First-principles data

compound, space group, system, method, remark, result, experimental value
Rh3Cu3Sn2, R-3m, -, DFT-PBE, -, volume 15.3 Å³/atom, -
Fe7Pt8Ni, Cmmm, under 4 GPa pressure, DFT-PBEsol, -, volume 13.1 Å³/atom, -
ordered Mg0.5Cd0.5S, R3m, ε_biax = -2% in the (0001) plane, PET-OMat-S (machine-learned potential), -, "energy relative to the unstrained cell 5.834 meV/atom; mean in-plane stress, positive in tension -1.955 GPa", -
HfZrTi2Mo2N6, Pm, "+2% biaxial strain in the (001) plane, other dimensions held", DFT-PBE, -, "density of states within about 0.4 eV of the Fermi level 0.370 states/eV per atom; energy relative to the unstrained cell 14.67 meV/atom; mean in-plane stress, positive in tension 10.77 GPa", -
ordered GaP0.5Sb0.25As0.25, Cm, ε_biax = +2.4% in the (001) plane, PET-OMAD-S (machine-learned potential), -, "energy relative to the unstrained cell 9.461 meV/atom; mean in-plane stress, positive in tension 2.714 GPa", -
B2 YZn, Pm-3m, -, DFT-PBEsol, -, volume 21.8 Å³/atom, volume = 22.56 Å³/atom (diffraction)
TiRh, P4/mmm, +2.4% biaxial strain in the (001) plane, SevenNet-0 (machine-learned potential), -, "energy relative to the unstrained cell 1.945 meV/atom; mean in-plane stress, positive in tension 0.846 GPa", -
MoVTe2Se2, P3m1, ε_biax = +1.5% in the (0001) plane, DFT (LDA), -, "density of states within about 0.2 eV of the Fermi level 0.417 states/eV per atom; spin polarisation near the Fermi level -27.26 %; largest spin moment on one atom 0.589 μB; energy relative to the unstrained cell 5.255 meV/atom; mean in-plane stress, positive in tension 2.529 GPa", -
LuYIn2O6, P3m1, under 9 GPa pressure, HSE06@PBE, -, computed band gap 3.48 eV, -
Ni2WSn, Fm-3m, -, DFT-PBEsol, -, density of states within about 0.2 eV of the Fermi level 1.105 states/eV per atom; mean Fermi velocity 2.756 10⁵ m/s, -
InAlN2, P3m1, +1.5% biaxial strain in the (0001) plane, SevenNet-0 (machine-learned potential), -, volume 13.6 Å³/atom, -
Zn2Bi, P6/mmm, -, DFT-PBE, doubtful, density of states within about 0.2 eV of the Fermi level 0.415 states/eV per atom, -
ordered Al0.25In0.75N, Cm, ε_biax = -0.75% in the (010) plane, PW91, -, computed band gap 0.51 eV, -
ordered Ge0.3125Si0.6875, Pm, +1% biaxial (001) strain at constant perpendicular cell length, PBE0@PBE, -, computed smallest direct gap 1.777 eV, -
Bi3SbTe6, -, "sheet, +1.6% biaxial strain in its plane", DFT-r2SCAN, -, electron effective mass 0.10 m_e, -
Ag3Cu3AlSn, Pm, ε_biax = +3.6% in the (001) plane, DFT-r2SCAN, -, lattice constant a 4.973 Å; lattice constant b 4.571 Å; lattice constant c 5.632 Å; density 8.561 g/cm³; mean distance to the nearest neighbour 2.676 Å; shortest distance from Ag to its first shell of neighbours 2.695 Å, -
Fe3Co2Ni7, Pmm2, +3.6% biaxial (001) strain at constant perpendicular cell length, DFT-PBEsol, -, mean distance to the nearest neighbour 2.495 Å; shortest distance from Fe to its first shell of neighbours 2.478 Å; longest distance from Fe to its first shell of neighbours 2.553 Å, -
ordered SrS0.25Se0.75, R-3m, -1% strain applied along the [11-20] axis, DFT-PBE, -, volume 30.2 Å³/atom, -
Li2SrSnS4, I-42m, +2.4% strain applied along the [100] axis, DFT-PBE, -, "hole mass (harmonic mean over directions) 0.855 m_e; energy relative to the unstrained cell 2.294 meV/atom; uniaxial stress, positive in tension 1.364 GPa", -
ordered MoSe1.75S0.25, -, "free-standing 2D crystal, strained +2% along both in-plane axes", DFT-PBEsol, -, computed band gap 1.40 eV, -
cubic Si3N4, -, ε_biax = +0.8% in the (001) plane, PET-OMat-S (machine-learned potential), -, volume 8.5 Å³/atom, unstrained Si3N4 (P63/m): volume = 10.42 Å³/atom (diffraction)
PbO, -, "sheet, +3% uniaxial strain in its plane, at right angles to a shortest lattice vector, other dimensions held", rSCAN, -, computed band gap 2.69 eV, -
Pb3CdSe4, C2/m, -, DFT-PBE, -, computed smallest direct gap 0.818 eV, -
HfZrN2, P-6m2, P-6m2 order with 17% unlike pairs, DFT-PBE, "doubtful: the k-mesh, or the interpolation on it, may be too coarse", density of states within about 0.4 eV of the Fermi level 0.262 states/eV per atom, -
Pb2ZrSnO6, P4/mmm, -, DFT-PBE, -, electron effective mass 0.30 m_e, -
V3Mn3Ga2N2, P-4m2, ε_biax = -0.5% in the (110) plane, DFT-PBE, -, volume 11.6 Å³/atom, -
CuAu-type Ga0.5In0.5P, -, -, PBEsol+D3(BJ), -, computed smallest direct gap 1.038 eV, "Ga0.5In0.5P (alloy, F-43m): band gap = 1.9 eV (295 K)"
AuGaBr4, Cmmm, -, DFT (LDA), -, density of states within about 0.2 eV of the Fermi level 0.206 states/eV per atom, -
21R-SiC, R3m, +2.4% biaxial strain in the (0001) plane, DFT-PBE, -, lattice constant a 3.169 Å; lattice constant c 52.91 Å; density 3.038 g/cm³; mean distance to the nearest neighbour 1.903 Å; shortest distance from Si to its first shell of neighbours 1.901 Å; longest distance from Si to its first shell of neighbours 1.932 Å, "unstrained SiC (21R, R3m): a = 3.08, c = 52.89 Å; unstrained SiC (P63mc): density = 3.217 g/cm³ (green abrasive grain, 99.5% SiC)"
TlNiZrF7, Cmcm, -, PBE+U, -, lattice constant a 6.569 Å; lattice constant b 11.37 Å; lattice constant c 8.106 Å, -
ordered Ta0.5Nb0.5NiAl2, Cm, under 10 GPa pressure, DFT-PBEsol, -, density of states within about 0.2 eV of the Fermi level 0.745 states/eV per atom, -
Ge3N4, I-43d, under 2 GPa pressure, SevenNet-0 (machine-learned potential), -, volume 11.5 Å³/atom, -